Formula & Space group & measured & Functional & Volume [Å³/atom] \\
\hline
CuAlSeS & Cc & - & r2SCAN meta-GGA & 19.9 \\
CsAgUS3 & Cmcm & volume 27.21 Å³/atom (153 K, diffraction) & r2SCAN+rVV10 & 27.2 \\